{"formula": "trigonal SbBAs2", "sg": "#156", "xc": "DFT-LDA", "N(E) within ~0.4 eV of E_F [states/eV per atom]": 0.289}
{"formula": "trigonal Hf2Ti2AlN3", "sg": "#164", "case": "under 4 GPa pressure", "xc": "GGA-PBEsol", "theoretical energy gap [eV]": 0.00}
{"formula": "cubic Y2Mn2O7", "sg": "#227", "case": "in the ferromagnetic phase", "expt.": "Y2Mn2O7 (Fd-3m): saturation moment per atom 0.4818 μB (powder, 5 K, magnetization versus field)", "xc": "r²SCAN", "net magnetization [Bohr magnetons per atom]": 0.55}
{"formula": "rhombohedral NaLa2FeO6", "sg": "#148", "case": "-1% equibiaxial strain in (11-20)", "xc": "GGA-PBEsol", "net magnetization [Bohr magnetons per atom]": 0.30}